Formula & Symmetry & Case & Functional & Remark & Result & experiment \\
\hline
hafnium titanium vanadium nitride (Hf$_2$TiVN$_4$) & P4mm & - & DFT (PBEsol) & - & mean atomic volume 10.3 Å³ per atom & - \\
iron nickel boride (FeNi$_3$B$_3$) & Cc & +1.6% biaxial strain in the (001) plane, other dimensions held & DFT (PBE) & - & mean density of states in a window of roughly ±0.4 eV centred on E$_F$ 0.598 states/eV per atom; spin polarization around the Fermi energy -19.29 %; maximum site-projected spin moment 1.359 Bohr magnetons; E$_{strain}$ 7.404 meV/atom; average of the two in-plane principal stresses (tension taken as positive) 8.412 GPa & - \\
CaF$_2$ (calcium fluoride) & Fm$\bar{3}$m & - & PBE+D3(BJ) & - & lowest optical-branch frequency at the BZ center (negative for an imaginary mode) 246.4 cm⁻¹ & - \\
lead cadmium sulfide (PbCdS$_2$) & P3m1 & at 3 GPa & PBE0@PBE & - & calculated E$_g$ (direct) 3.167 eV & - \\
NaHgP & P63mc & - & r²SCAN+D3(BJ) & - & lowest optical-branch frequency at the BZ center (negative for an imaginary mode) 22.04 cm⁻¹ & - \\
Tl2ClBr & P4/mmm & - & DFT (LDA) & - & bulk modulus B 33 GPa & - \\
tantalum niobium carbide (TaNbC$_2$) & C2/m & -0.8% uniaxial strain along [001] & DFT (r2SCAN) & - & mean atomic volume 11.2 Å³ per atom & - \\
AlB$_3$N$_4$ & Imm2 & - & HSE06+D3(BJ)-ATM & - & calculated E$_g$ (direct) 4.424 eV & - \\
zinc gallium aluminum oxide (Zn$_2$GaAl$_3$O$_8$) & Cm & -2% uniaxial strain along [001] & DFT (PBE) & - & electron effective mass m* 0.30 m_0 & - \\
intermetallic Zr$_2$MoRh$_3$ & R$\bar{3}$m & +3% biaxial strain in the (0001) plane, other dimensions held & DFT (PBEsol) & - & calculated VBM–CBM gap 0.00 eV & - \\
Sr$_2$InSbN$_4$ & C2/m & +0.75% biaxial strain in the (001) plane & DFT (PBE) & - & E$_{strain}$ 1.003 meV/atom; average of the two in-plane principal stresses (tension taken as positive) 1.516 GPa & - \\
HfZrO4 & Pc & +1.6% uniaxial strain along [010] & DFT (PBE) & doubtful & electron effective mass m* 2.09 m_0 & - \\
Ga$_3$PAs$_2$ & P3m1 & - & hybrid DFT (HSE06) & - & calculated E$_g$ (direct) 1.425 eV & - \\
cubic strontium disilicide & - & +2.25% biaxial strain in the (001) plane & DFT (PBEsol) & - & lowest optical-branch frequency at the BZ center (negative for an imaginary mode) 61.03 cm⁻¹ & - \\
PtBi$_2$ (platinum dibismuthide) & P31m & -3% biaxial strain in the (0001) plane & DFT (PBEsol) & - & mean density of states in a window of roughly ±0.2 eV centred on E$_F$ 0.346 states/eV per atom & - \\
Ga$_3$BSb$_4$ & R3m & - & SCAN & - & mean density of states in a window of roughly ±0.2 eV centred on E$_F$ 0.037 states/eV per atom & - \\
HfSnGe4Si2O16 & Cm & -3% biaxial strain in the (100) plane & PET-OMAD-S (machine-learned potential) & - & mean atomic volume 9.3 Å³ per atom & - \\
LaCuOSe & P4/nmm & - & DFT (PBE) & - & mean atomic volume 18.4 Å³ per atom & volume 18.19 Å³/atom (diffraction) \\
Zr3Ge3N8 & C2 & -1% biaxial strain in the (100) plane & DFT (r2SCAN) & - & hole effective mass (harmonic mean over directions) 1.064 m_0; E$_{strain}$ 1.469 meV/atom; average of the two in-plane principal stresses (tension taken as positive) -1.752 GPa & - \\
intermetallic Cu$_3$Sn & P$\bar{6}$m2 & - & DFT (PBEsol) & - & mean density of states in a window of roughly ±0.2 eV centred on E$_F$ 0.379 states/eV per atom & - \\
GaInN2 & R-3m & - & DFT (PBE) & - & mean atomic volume 11.5 Å³ per atom & - \\
intermetallic LaAuAl$_3$ & I4mm & - & DFT (r2SCAN) & - & mean atomic volume 20.8 Å³ per atom & - \\
WMoS$_2$Te$_2$ & P$\bar{6}$m2 & +1.6% biaxial strain in the (10-10) plane, other dimensions held & rev-vdW-DF2 & - & E$_{strain}$ 3.611 meV/atom; average of the two in-plane principal stresses (tension taken as positive) 1.680 GPa & - \\
orthorhombic lanthanum titanium trioxide & Pnma & +1.5% biaxial strain in the (001) plane, other dimensions held & DFT (PBEsol) & - & calculated VBM–CBM gap 0.00 eV & unstrained LaTiO3 (Pnma): band gap 0.1 eV (300 K, optical conductivity) \\
tungsten molybdenum oxide (WMo$_3$O$_{12}$) & - & sheet, +2% biaxial strain in its plane & DFT (LDA) & - & electron effective mass m* 0.75 m_0 & - \\
VSeTe & - & sheet & HSE03 & doubtful: the run may have ended in a false, metastable or unconverged electronic or spin state & maximum site-projected spin moment 1.537 Bohr magnetons & - \\
Mg4Al6O12S & I-43m & - & SevenNet-l3i5+D3(BJ) (machine-learned potential) & - & mean atomic volume 13.7 Å³ per atom & - \\
Al$_2$AsSb & P$\bar{4}$m2 & - & DFT (PBEsol) & - & C33 91.84 GPa; C44 42.20 GPa; Hill-averaged Poisson ratio 0.272; Vickers hardness H$_V$ from an empirical formula 5.010 GPa; longitudinal sound velocity v$_l$ (polycrystalline) 5.145 km/s; speed of sound (shear waves, polycrystal) 2.880 km/s & - \\
InGa4P4Sb & R3m & - & MACE-MPA-0 (machine-learned potential) & - & C44 30.87 GPa; Hill-averaged Poisson ratio 0.288; Vickers hardness H$_V$ from an empirical formula 4.952 GPa; longitudinal sound velocity v$_l$ (polycrystalline) 4.957 km/s; speed of sound (shear waves, polycrystal) 2.706 km/s; Debye temperature from elastic constants 312.8 K & - \\
LiCuBi2S6 & R3 & +2.4% biaxial strain in the (0001) plane & DFT (PBEsol) & - & lattice parameter a 6.677 Å; c 16.63 Å; calculated density 5.283 g/cm3; mean distance to the closest neighbouring atom 2.459 Å; smallest first-neighbour distance of sulfur 2.373 Å; d$_{max}$ from S to its first coordination shell 2.776 Å & - \\
In$_3$NPAs & P3m1 & - & DFT (LDA) & - & C33 150.0 GPa; C44 26.22 GPa; Hill-averaged Poisson ratio 0.334; Vickers hardness H$_V$ from an empirical formula 4.325 GPa; longitudinal sound velocity v$_l$ (polycrystalline) 4.459 km/s; speed of sound (shear waves, polycrystal) 2.229 km/s & - \\
Te$_3$MoO$_{12}$ & P4/m & - & hybrid DFT (HSE06) & - & calculated E$_g$ (direct) 2.371 eV & - \\